Computed values

compound, symmetry, case, experiment, method, remark, net magnetic moment μ [μB/atom]
CrNbO4, I-4m2, +1% biaxial strain in the (110) plane, -, DFT-PBEsol, -, 0.49
Zr₂Mn₄Si₅, Ibam, -, -, DFT-PBE, -, 0.00
NiO, R-3m, -1.2% biaxial strain in the (11-20) plane, -, DFT-PBEsol, -, 0.00
Co₃Fe, P4/mmm, +2% biaxial strain in the (001) plane, -, DFT-r2SCAN, -, 2.03
PbCr₅La₃O₁₄, P321, -, -, PBE+U, -, 0.65
MnCl3, R3, -, -, r²SCAN+rVV10, -, 0.25
NaFeO₂ (sodium ferrite), C2/m, +1% biaxial strain in the (100) plane, "unstrained NaFeO2 (R-3m): saturation moment per atom 1.25 μB (in a saturating field, pulsed-field magnetization to 25 T)", DFT-HSE06, -, 0.00
Co₆MoW, P6̄m2, +1% uniaxial strain along [0001], -, DFT-PBE, -, 0.24
ilmenite-type manganese metastannate, R3̄, -3% biaxial strain in the (0001) plane, -, LDA+U, -, 0.00
Bi₄CrMo, C2, +3% uniaxial strain along [001], -, DFT (LDA), "doubtful: the run may have ended in a false, metastable or unconverged electronic or spin state", 0.00
Ru₂SrBaO₆, Fm3̄m, -, -, LAK, "doubtful: the cells may be in different spin or electronic states, so their differences needn't come from the stated change", 0.49
ZnFeSSe, Cm, +2.4% biaxial strain in the (001) plane, -, vdW-DF-cx, -, 0.00